{"formula": "h-BN", "case": "+1% uniaxial strain along [1-100]", "xc": "GW (G0W0 from PBE)", "calculated smallest direct gap [eV]": 5.061, "experiment": "BN (hexagonal (layered), P63/mmc): smallest direct gap = 6.42 eV (film, 300 K, photocurrent excitation spectroscopy)"}
{"formula": "Sr2CaO3", "sg": "P-3m1", "xc": "GW (G0W0 from PBE)", "calculated smallest direct gap [eV]": 5.447}
{"formula": "ordered Mg₀.₆Zn₀.₄O", "sg": "R3̄m, No. 166", "case": "-1.5% uniaxial strain along [0001]", "xc": "MACE-MPA-0+D3(BJ) (machine-learned potential)", "volume [Å³ per atom]": 9.5}
{"formula": "AgAuReCl₆", "sg": "R3, No. 146", "xc": "LDA", "net magnetic moment [μB per atom]": 0.33}
{"formula": "NbS₂", "sg": "R3m, No. 160", "case": "at 8 GPa", "xc": "GFN1-xTB (tight binding)", "density of states within about 0.2 eV of the Fermi level [states/eV per atom]": 1.208, "mean Fermi velocity [10⁵ m/s]": 1.533, "enthalpy relative to the trigonal prismatic (2H) structure [meV/atom]": -25.48}
{"formula": "KSe", "sg": "P-62m", "xc": "PET-OMat-S (machine-learned potential)", "volume [Å³ per atom]": 36.1}
{"formula": "Bi2Sb4Se6Te3", "case": "sheet, +2.4% biaxial strain in its plane", "xc": "HSE06@PBE", "electron affinity [eV]": 4.92}
{"formula": "MoSeTe", "sg": "P6̄m2, No. 187", "case": "+3.6% biaxial strain in the (0001) plane", "xc": "LDA", "remark": "doubtful: the gap is so narrow that the bands may be crossed or inverted", "calculated smallest direct gap [eV]": 0.408}
{"formula": "hexagonal GeO₂", "case": "-0.75% biaxial strain in the (11-20) plane", "xc": "rigid-ion Morse (force field)", "volume [Å³ per atom]": 16.3, "experiment": "unstrained GeO2 (P3121): volume = 13.54 Å³/atom (298 K, diffraction)"}
{"formula": "IrCo₂Ni", "sg": "P3m1, No. 156", "xc": "PBE", "formation energy [eV per atom]": 0.06}
{"formula": "In₃Ga₂AlN₆", "sg": "Cm, No. 8", "case": "+1% uniaxial strain along [001]", "xc": "LDA", "calculated smallest direct gap [eV]": 0.510}
{"formula": "Mn₅FeSn₂", "sg": "Amm2, No. 38", "xc": "PET-OMat-S (machine-learned potential)", "bulk modulus [GPa]": 113}
{"formula": "LaFeAl₂O₆", "sg": "I4̄2m, No. 121", "xc": "HSE06", "remark": "not the ground state", "net magnetic moment [μB per atom]": 0.50}
{"formula": "GaAlO₃", "sg": "R3, No. 146", "case": "+2% biaxial strain in the (0001) plane", "xc": "PBE+D3", "mean electron effective mass [electron masses]": 0.31}
{"formula": "Eu2Pt6As3", "sg": "I41/amd", "xc": "PBE+U", "lattice constant a [Å]": 4.225, "lattice constant c [Å]": 48.63}
{"formula": "BaPd2Sb2", "sg": "P4/mmm", "xc": "PBEsol", "density of states within about 0.2 eV of the Fermi level [states/eV per atom]": 0.399}
{"formula": "wurtzite AlSb", "xc": "LDA", "volume [Å³ per atom]": 28.8, "experiment": "AlSb (F-43m): volume = 28.86 Å³/atom (diffraction)"}
{"formula": "Cr2GeO4F2", "sg": "Pnma", "xc": "r²SCAN", "remark": "not the ground state", "volume [Å³ per atom]": 11.0}
{"formula": "MoReS4", "sg": "P-6m2", "xc": "vdW-DF-cx", "density of states within about 0.2 eV of the Fermi level [states/eV per atom]": 0.613}
{"formula": "ZrSiO₄", "sg": "I4̄m2, No. 119", "xc": "LDA", "calculated smallest direct gap [eV]": 3.304}
{"formula": "ZrTa₆C₇", "sg": "R3̄m, No. 166", "case": "+1% uniaxial strain along [0001]", "xc": "PBEsol", "density of states within about 0.4 eV of the Fermi level [states/eV per atom]": 0.297, "energy relative to the unstrained cell [meV/atom]": 1.646, "uniaxial stress, positive in tension [GPa]": 4.670}
{"formula": "TiSi", "sg": "Cmmm, No. 65", "xc": "PBEsol", "density of states within about 0.2 eV of the Fermi level [states/eV per atom]": 0.537}
{"formula": "ordered Mg₀.₁₂₅Zn₀.₈₇₅O", "sg": "Pm, No. 6", "xc": "PBE", "formation energy [eV per atom]": -1.55}
{"formula": "ordered Sn₀.₅Ge₀.₅", "sg": "Imm2, No. 44", "case": "+1.2% uniaxial strain along [010]", "xc": "revPBE", "volume [Å³ per atom]": 31.7}